| compound | symmetry | case | functional | remark | result | experiment |
|---|---|---|---|---|---|---|
| monoclinic HfMoO5 | C2/m, #12 | Cm ordering, 86% unlike pairs | PBEsol | - | formation energy -2.58 eV/atom | - |
| hexagonal CoZn | P-6m2, #187 | - | revPBE | - | lowest optical phonon at the zone centre (negative if imaginary) 116.7 cm⁻¹ | - |
| AlN (aluminum nitride) | - | -1.6% strain applied along the [0001] axis | MEAM (force field) | - | volume 10.4 Å³/atom | unstrained AlN (P63mc): volume 10.43 Å³/atom (diffraction) |
| SrAl6ZrO12 | C2 | -1% biaxial strain in the (100) plane | rigid-ion Morse (force field) | - | volume 11.2 Å³/atom | - |
| wurtzite beryllium telluride | - | - | PBE+D2 | - | elastic constant C33 156.0 GPa; elastic constant C44 38.55 GPa | - |
| cubic Ca6BiSiN2 | Fm-3m, #225 | - | PBEsol | - | density of states within about 0.2 eV of the Fermi level 0.506 states/eV per atom | - |
| trigonal In2SeS | P-3m1, #164 | (0001) biaxial strain, ε = -1.5% | PBE+D3(BJ) | - | lowest optical phonon at the zone centre (negative if imaginary) 21.94 cm⁻¹ | - |
| Mo4SSe7 | P3m1 | - | PBE | - | electron effective mass 0.60 m_e | - |
| tetragonal NbAg | P4/mmm, #123 | - | PBEsol | - | density of states within about 0.2 eV of the Fermi level 0.898 states/eV per atom; mean Fermi velocity 5.622 10⁵ m/s; energy relative to the Pmma structure -7.83 meV/atom | - |
| CsRbF2 | R-3m | - | HSE06@PBE | - | calculated smallest direct gap 7.594 eV | - |
| FeCo2Mn | P4mm | - | PBE | doubtful | formation energy 0.06 eV/atom | - |
| trigonal V2Sn2S7Se | P3m1, #156 | - | PBE+D3(BJ) | - | largest spin moment on one atom 1.089 μB | - |
| WZ gallium arsenide | - | - | PBEsol | - | formation energy -0.30 eV/atom | GaAs (F-43m): formation enthalpy -71 kJ/mol (298 K) |
| WReS2Se2 | R3m | - | MACE-MPA-0 (machine-learned potential) | doubtful: it includes the strain energy of another functional's geometry | formation energy -0.42 eV/atom | - |
| rhombohedral W2Ru3 | R-3m, #166 | - | PBE | - | volume 14.9 Å³/atom | - |
| orthorhombic BSi2N | Pmm2, #25 | - | LDA | - | volume 10.6 Å³/atom | - |
| monoclinic ZrTi3O8 | P2, #3 | - | SCAN | - | calculated smallest direct gap 3.203 eV | - |
| trigonal TiAsCl | P3m1, #156 | (0001) biaxial strain, ε = +1% | PBE+D3(BJ) | - | volume 20.7 Å³/atom | - |
| tetragonal HfTi4N5 | I4/m, #87 | - | r²SCAN | - | volume 10.0 Å³/atom | - |
| cubic AcH2 (actinium dihydride) | Fm-3m, #225 | -1.5% strain applied along the [111] axis | SevenNet-l3i5 (machine-learned potential) | without LO-TO splitting | highest zone-center phonon 916 cm-1 | - |
| Pb3F5Br | Cmc21 | at 4.5 GPa | PBEsol | - | lattice constant a 4.156 Å; lattice constant b 7.207 Å; lattice constant c 20.77 Å; density 8.505 g/cm³; mean distance to the nearest neighbour 2.476 Å; mean distance from the Br site to its 19 nearest neighbours 3.601 Å | - |
| tetragonal Ge2CO2 | I-4m2, #119 | (001) biaxial strain, ε = -2.4% | PET-MAD-S 1.6+D3(BJ) (machine-learned potential) | - | volume 11.6 Å³/atom | - |
| monoclinic Sc2InBN4 | P2/m, #10 | - | PBEsol | without LO-TO splitting | highest zone-center phonon 1534 cm-1 | - |
| LaAs | F-43m | - | HSE06 | - | calculated band gap 2.00 eV | - |
| monoclinic W3MoS3Se5 | Cm, #8 | (100) biaxial strain, ε = -1.6% | PBE+D3(BJ) | - | volume 18.4 Å³/atom | - |
| Ga2BAs3 | Imm2 | - | PBE | - | volume 20.1 Å³/atom | - |
| La3Tl | Pm-3m | -2.4% biaxial strain in the (001) plane | PBEsol | - | volume 30.0 Å³/atom | unstrained La3Tl (Pm-3m): volume 32.39 Å³/atom (diffraction) |
| TiInN2 | C2/m | -0.5% uniaxial strain along [010] | MACE-MPA-0 (machine-learned potential) | - | energy relative to the unstrained cell 0.198 meV/atom; uniaxial stress, positive in tension -1.151 GPa | - |
| tetragonal BaSrZr2O6 | P4/mmm, #123 | at a pressure of 6 GPa | LDA | - | electron effective mass 0.46 m_e | - |
| tetragonal Ge5SiN8 | I-4, #82 | - | LAK | doubtful: it includes the strain energy of another functional's geometry | formation energy -0.26 eV/atom | - |
| monoclinic Ni4Si3Ge | Pm, #6 | (010) biaxial strain, ε = -2.4% | PBE | doubtful | energy relative to the unstrained cell 7.065 meV/atom | - |
| ScN | Fm-3m | on the lattice of NbN | AM05 | - | Poisson's ratio (Hill average) 0.210; longitudinal speed of sound in a polycrystal 10.60 km/s; transverse speed of sound in a polycrystal 6.423 km/s; elastic Debye temperature 963.8 K | unstrained ScN (Fm-3m): Debye temperature 721 K |